Calculated properties

| compound | symmetry | system | functional | remark | atomic volume [A^3/atom] | expt. |
|---|---|---|---|---|---|---|
| hexagonal tantalum hafnium carbide Ta3HfC2 | P63/mmc, No. 194 | - | DFT (PBEsol) | - | 14.1 | - |
| SbBN2 | P3m1 | - | DFT (PBE) | - | 11.2 | - |
| rhombohedral yttrium lutetium oxide YLuO3 | R32, No. 155 | - | SevenNet-0 (machine-learned potential) | - | 14.3 | - |
| tetragonal lanthanum indium antimonide LaInSb | I41md, No. 109 | at 0.5 GPa | DFT (r2SCAN) | - | 30.9 | - |
| monoclinic ordered W0.375Mo0.625N | C2/m, No. 12 | under uniaxial strain of +1% in the [001] direction | DFT (r2SCAN) | - | 10.1 | - |
| In3GaSe2S2 | P3m1 | - | r2SCAN+rVV10 | - | 26.7 | - |
| cubic TiSrO3 | - | under uniaxial strain of +0.5% in the [111] direction | DFT (PBEsol) | - | 11.9 | unstrained TiSrO3 (Pm-3m): volume = 11.91 Å³/atom (diffraction) |
| tetragonal hafnium zirconium tantalum oxide HfZr2TaO8 | P-4m2, No. 115 | (100) biaxial strain, ε = -1% | DFT (PBEsol) | - | 10.7 | - |
| cubic Mn-Pd compound MnPd3 | Pm-3m, No. 221 | - | DFT-LDA | - | 13.8 | MnPd3 (I4/mmm): volume = 14.83 Å³/atom (diffraction) |
| trigonal indium gallium aluminum nitride In3GaAl2N6 | P3m1, No. 156 | P3m1 ordering, 25% unlike pairs | DFT (PBEsol) | - | 13.1 | - |
| Ge7Si | P3m1 | - | DFT (PBEsol) | - | 22.5 | - |
| wurtzite ZnSe | P63mc, No. 186 | - | DFT (PBEsol) | - | 22.8 | volume = 22.39 Å³/atom (diffraction) |
| hexagonal LiIO3 | - | under uniaxial strain of +3% in the [0001] direction | PET-OMat-S+D3(BJ) (machine-learned potential) | - | 13.2 | unstrained LiIO3 (P63): volume = 13.44 Å³/atom (diffraction) |
| Hf3Co3Ge2Si | P21/m | - | DFT (PBE) | - | 15.0 | - |
| orthorhombic ordered WSe1.5Te0.5 | Pmn21, No. 31 | - | PET-OMat-S+D3(BJ) (machine-learned potential) | - | 21.3 | - |
| orthorhombic rhenium boride Re3B | Cmcm, No. 63 | - | DFT (PBEsol) | - | 12.2 | volume = 12.21 Å³/atom (diffraction) |
| cubic In-Bi compound In3Bi | Fm-3m, No. 225 | - | PBE+D3(BJ) | - | 28.3 | - |
| orthorhombic hafnium zirconium tungsten oxide HfZrW2O8 | C222, No. 21 | - | SevenNet-l3i5 (machine-learned potential) | doubtful: it relaxed to a cell whose proportions differ from the given one's by over 8% | 14.3 | - |
| Pt4CuAl3 | P3m1 | - | MACE-MPA-0 (machine-learned potential) | - | 14.9 | - |
| MnP-type NiSi | Pnma | at 4 GPa | DFT (PBEsol) | - | 11.6 | NiSi (Pnma) at ambient pressure: volume = 12.10 Å³/atom (diffraction) |
| wurtzite AgBr | - | - | PW91 | - | 31.2 | AgBr (Fm-3m): volume = 24.04 Å³/atom (diffraction) |
| orthorhombic Sc-Ta-Pt-Ga compound ScTaPt2Ga2 | Pmc21, No. 26 | - | MACE-MPA-0 (machine-learned potential) | - | 16.6 | - |
| BCT-ZnO | - | - | rigid-ion Morse (force field) | - | 12.1 | ZnO (P63mc): volume = 11.90 Å³/atom (293 K, diffraction) |
| monoclinic Ga2Cu2S3Se | C2, No. 5 | - | vdW-DF-C09 | - | 19.5 | - |
| HfSi2O6 | C222 | - | DFT-LDA | - | 16.7 | - |
| rhombohedral hafnium aluminum carbide HfAlC2 | R-3m, No. 166 | (0001) biaxial strain, ε = +2% | DFT (PBE) | - | 11.6 | - |
| ScAlO3 | R-3c | - | DFT-LDA | - | 9.1 | ScAlO3 (Pnma): volume = 9.30 Å³/atom (293 K, diffraction) |
| trigonal titanium oxide TiO2 | P3221, No. 154 | - | DFT (r2SCAN) | - | 19.7 | TiO2 (P42/mnm): volume = 10.41 Å³/atom (diffraction) |
| Zn2SSe | Cm | - | DFT (PBEsol) | - | 20.8 | - |
| tetragonal cobalt nickel silicide CoNiSi4 | P4/mmm, No. 123 | - | DFT (PBE) | - | 13.0 | - |
| rhombohedral GeBiSbTe4 | R3m, No. 160 | (0001) biaxial strain, ε = -1% | MACE-MPA-0 (machine-learned potential) | - | 31.1 | - |
| TiNiCu2Al8 | P422 | +1.2% biaxial strain in the (110) plane | EAM (force field) | - | 16.8 | - |